Simulation summary

Formula, Space group, System, Theory, Remark, Highest-frequency Γ mode without LO–TO splitting [cm^-1], measured
TaTe₄, P4/mcc, -1.2% biaxial strain in the (001) plane, PBEsol, without LO-TO splitting, 184, -
cubic BaSnO₃, -, started as Amm2, PBEsol, without LO-TO splitting, 605, "highest zone-centre phonon = 723 cm⁻¹ (cubic perovskite, single crystal, LO3 mode, flux-grown, far-IR spectroscopy)"
GeSi₅C₆, P3m1, "-4.5% biaxial strain in the (0001) plane, other dimensions held", PBE, without LO-TO splitting, 976, -
ordered AlP₀.₂₅As₀.₅Sb₀.₂₅, Pmm2, +1% biaxial strain in the (001) plane, PBEsol, without LO-TO splitting, 409, -
BiTeCl, -, "sheet, +1.6% uniaxial strain along a shortest lattice vector, other dimensions held", PBEsol, without LO-TO splitting, 189, -
Sb2SSeTe, -, sheet, MACE-MPA-0 (machine-learned potential), without LO-TO splitting, 224, -
ordered AlSe₀.₅S₀.₅, -, sheet, r2SCAN, without LO-TO splitting, 480, -
ordered Sn₀.₅Ge₀.₂₅Si₀.₂₅, P3m1, -, LAK, without LO-TO splitting, 336, -
Ta₃V₇C₆, P6̄2m, -, PET-MAD-S 1.6 (machine-learned potential), without LO-TO splitting, 627, -
BiSbSe₃, -, "sheet, +2% biaxial strain in its plane", MACE-MPA-0 (machine-learned potential), without LO-TO splitting, 210, -
SiC, P6₃/mmc, -1% uniaxial strain along [11-20], LDA, without LO-TO splitting, 786, "unstrained SiC (3C (zinc blende), F-43m): highest zone-centre phonon = 797.5 cm⁻¹ (292 K, FTIR reflectance)"
GdLaPd₄, F4̄3m, -, PET-OMat-S (machine-learned potential), without LO-TO splitting, 232, -
PtNi3Ga4, Cmmm, -, PBEsol, without LO-TO splitting, 252, -
Ca8ZnSnO10, R-3m, -, MACE-MPA-0 (machine-learned potential), without LO-TO splitting, 511, -
ordered AlP₀.₅As₀.₅, R3m, -, PBE, without LO-TO splitting, 409, -
SnBi₂Te₄, -, "sheet, on the lattice of GeBi2Te4", LDA, without LO-TO splitting, 154, -